DFT results

Calculations on cubic PdAu (space group No. 221) with r2SCAN meta-GGA yield a B<sub>0</sub> of 166 GPa.
Calculations on LiFe4P (space group I422) with r2SCAN meta-GGA yield a density of 6.39 g/cc, a cohesive energy per atom of 3.99 eV atom⁻¹ and an electronic density of states at the Fermi level N(E<sub>F</sub>) of 0.349 per eV per atom.
Calculations on monoclinic Mn<sub>5</sub>O<sub>8</sub> (space group No. 12) with r2SCAN meta-GGA yield an O p character of the valence band edge of 37 %.
With HSE06 hybrid DFT, we obtain for orthorhombic SrMgF<sub>4</sub> (space group No. 36) a calculated band-gap energy of 9.02 eV.
With HSE06 hybrid DFT, we obtain for monoclinic BaBeTiO<sub>4</sub> (space group No. 8) a calculated minimum vertical gap between the valence and conduction bands of 5.93 eV.
With r2SCAN meta-GGA, we obtain for monoclinic NaLiB<sub>2</sub>O<sub>4</sub> (space group No. 4) a magnetization M of 0.00 μB/atom.
With r2SCAN meta-GGA, we obtain for tetragonal Ti<sub>4</sub>NiBi<sub>2</sub> (space group No. 140) (ISPIN = 1) a mean atomic volume of 19.3 Å^3/atom.
Calculations on Mg4Co5Si3 (space group Amm2) with r2SCAN meta-GGA yield a largest atom-resolved magnetic moment of 1.61 μB, a magnetic polarization J of 0.20 T, a magnitude of the spin polarization at the Fermi level of 17 % and an energy of the lowest non-ferromagnetic order relative to the ferromagnetic state of -10 meV per magnetic atom.
With r2SCAN+U, we obtain for trigonal Li<sub>3</sub>CrF<sub>6</sub> (space group No. 163) a density of 3.07 g/cc and an energy relative to competing phases of 10 meV per atom.
With r2SCAN meta-GGA, we obtain for hexagonal HfFeSi (space group No. 189) a density of 9.82 g/cc, an energy relative to competing phases of 16 meV per atom, a cohesive energy per atom of 5.90 eV atom⁻¹ and an electronic density of states at the Fermi level N(E<sub>F</sub>) of 0.36 per eV per atom.
Calculations on orthorhombic CoNbTe<sub>2</sub> (space group No. 53) with r2SCAN meta-GGA yield a largest atom-resolved magnetic moment of 1.22 μB, a magnetic polarization J of 0.00 T, a magnitude of the spin polarization at the Fermi level of 0.0 % and an energy of the lowest non-ferromagnetic order relative to the ferromagnetic state of -5 meV per magnetic atom.
Calculations on Ca3SnS5 (space group C2/m) with r2SCAN meta-GGA yield a magnetization M of 0.00 μB/atom.
With r2SCAN meta-GGA, we obtain for monoclinic CuSi<sub>4</sub>P<sub>3</sub> (space group No. 7) a magnetization M of 0.00 μB/atom.
With r2SCAN+rVV10, we obtain for KAuSb (space group P63/mmc) a largest atom-resolved magnetic moment of 0.08 μB, a magnetic polarization J of 0.03 T, a magnitude of the spin polarization at the Fermi level of 32 % and an energy of the lowest non-ferromagnetic order relative to the ferromagnetic state of 12 meV per magnetic atom.
With r2SCAN meta-GGA, we obtain for ScCo2 (space group Fd-3m) (no spin) a density of 6.94 g/cc, a cohesive energy per atom of 4.62 eV atom⁻¹ and an electronic density of states at the Fermi level N(E<sub>F</sub>) of 0.97 per eV per atom.
Calculations on tetragonal LiYAs (space group No. 129) with GGA-PBE yield a density of 4.78 g/cc, an energy relative to competing phases of 9 meV per atom, a cohesive energy per atom of 3.96 eV atom⁻¹ and an electronic density of states at the Fermi level N(E<sub>F</sub>) of 0.75 per eV per atom.
With HSE06 hybrid DFT, we obtain for cubic Rb<sub>3</sub>ZnCl<sub>5</sub> (space group No. 225) a calculated band-gap energy of 5.35 eV.
With Boltzmann equation in PET-MAD, on a structure that the potential relaxed and DFT didn't, we obtain for TlRh2SbO6 (space group R-3) (temperature: 300) an isotropic average of the lattice thermal conductivity κ<sub>l</sub> at 300 K from MLP-based BTE calculations of 12.08 W/m·K, a κ<sub>L</sub> along the highest-κ<sub>L</sub> direction (BTE, MLIP, 300 K) of 17.96 W/m·K, a lowest directional lattice thermal conductivity at 300 K from the Boltzmann transport equation with a machine-learning interatomic potential of 0.31 W/m·K, a MLIP-based Boltzmann-transport lattice thermal conductivity anisotropy (highest/lowest direction) at 300 K of 57.32, a mean phonon thermal conductivity κ<sub>ph</sub> at 300 K for isotopically pure material (Boltzmann transport, machine-learned force field) of 12.37 W/m·K and a MLIP-BTE average phonon linewidth normalized by frequency at 300 K of 3.0 %.
With r2SCAN+U, we obtain for orthorhombic VO<sub>2</sub>Cl (space group No. 46) a magnetization M of 0.00 μB/atom.
Calculations on tetragonal Li<sub>2</sub>CdGeSe<sub>4</sub> (space group No. 82) with HSEsol yield a ΔH<sub>f</sub> of -0.86 eV atom⁻¹.
Calculations on orthorhombic CsNdZnTe<sub>3</sub> (space group No. 63) with HSE06 hybrid DFT (remark: 4f levels left out) yield a calculated minimum vertical gap between the valence and conduction bands of 2.07 eV.
With the RPA on formation and cohesion (on PBEsol's orbitals), we obtain for TiVC2 (space group Fd-3m) (remark: from hcp Ti) an ACFDT-RPA formation energy of -0.71 eV atom⁻¹.
With r2SCAN meta-GGA, we obtain for triclinic NaB<sub>2</sub>CO<sub>5</sub> (space group No. 1) a ΔH<sub>f</sub> of -2.13 eV atom⁻¹.
With r2SCAN+rVV10, we obtain for orthorhombic TlTaSe<sub>3</sub> (space group No. 62) a magnetization M of 0.00 μB/atom.
Calculations on tetragonal SrCu<sub>4</sub>Sn<sub>2</sub> (space group No. 140) with r2SCAN meta-GGA yield a mean atomic volume of 18.5 Å^3/atom.
With r2SCAN meta-GGA, we obtain for orthorhombic CsNbB<sub>2</sub>O<sub>6</sub> (space group No. 31) a mean atomic volume of 14.8 Å^3/atom. Experimentally, it has a volume of 14.58 Å³/atom (diffraction).
With GGA-PBE, we obtain for NiAlB (space group Cmcm) a magnetization M of 0.00 μB/atom.
Calculations on rhombohedral RbAgLa<sub>2</sub>Se<sub>4</sub> (space group No. 166) with r2SCAN+rVV10 yield a density of 5.53 g/cc, an energy relative to competing phases of 43 meV per atom and a cohesive energy per atom of 4.68 eV atom⁻¹.
Calculations on orthorhombic SbSI (space group No. 59) with r2SCAN+D4 yield a ΔH<sub>f</sub> of -0.29 eV atom⁻¹. Measurements on SbSI (phase not stated) find a formation enthalpy of -25.4 kcal/mol (vapour pressure measurement).
With r2SCAN+rVV10, we obtain for orthorhombic TlAlSBr<sub>2</sub> (space group No. 19) a density of 4.74 g/cc, an energy relative to competing phases of 23 meV per atom and a cohesive energy per atom of 3.56 eV atom⁻¹.
Calculations on monoclinic Th(TeO<sub>3</sub>)<sub>2</sub> (space group No. 14) with PBE0 yield a magnetization M of 0.00 μB/atom.
Calculations on Mg2CrRuO6 (space group R3, #146) with r2SCAN+U yield a largest atom-resolved magnetic moment of 2.28 μB, a magnetic polarization J of 0.00 T and an energy of the lowest non-ferromagnetic order relative to the ferromagnetic state of -88 meV per magnetic atom.